Simulation summary

According to PBE, ordered PbZr0.5Ti0.5O3 [P4mm] has a computed direct band gap of 2.437 eV.
According to HSE06+D3(BJ)-ATM, monoclinic Ba2BiTaO6 has a computed direct band gap of 3.548 eV. Experimentally, Ba2BiTaO6 (R-3) has a band gap of 3.2 eV (film, 40 nm, optical absorption).
According to HSE06@PBE, ordered In0.5Al0.5P0.5As0.5 [Pmm2] has a computed direct band gap of 1.575 eV.
According to PBE, HfZrO4 [I41/a] has a computed direct band gap of 4.388 eV.
At the HSE06@PBE level, chalcopyrite silver aluminum selenide (biaxially strained by +1.5% in the (110) plane) shows a computed direct band gap of 2.057 eV. In experiments on unstrained AgAlSe2 (chalcopyrite, I-42d), the band gap is 2.55 eV.
According to GLLB-SC, GeSi2O6 [C2] (-0.8% uniaxial strain along [001]) has a computed direct band gap of 8.010 eV.
According to LDA, WMo3O12 [Pm] has a computed direct band gap of 2.315 eV.
At the revPBE level, YScInN3 [P3m1] (biaxially strained by -1.6% in the (11-20) plane) shows a computed direct band gap of 2.073 eV.
At the PBE level, YScAlN3 [Imm2] shows a computed direct band gap of 1.068 eV.
At the LDA+U level, TiSi3O8 [C2/m] shows a computed direct band gap of 2.087 eV.
According to PBEsol, Na2La2Zr3O10 [I4/mmm] has a computed direct band gap of 3.275 eV.
At the HSE06 level, ordered BaZr0.5Ti0.5O3 [P4/mmm] shows a computed direct band gap of 3.831 eV.